DFT results

SevenNet-l3i5 (machine-learned potential) predicts that tetragonal WO₃ in P4/nmm, tetragonal (under biaxial strain of -3% in the (110) plane) has a mean atomic volume of 14 Å^3/atom. Experimentally, unstrained WO3 (P4/nmm) has a volume of 13.83 Å³/atom (diffraction).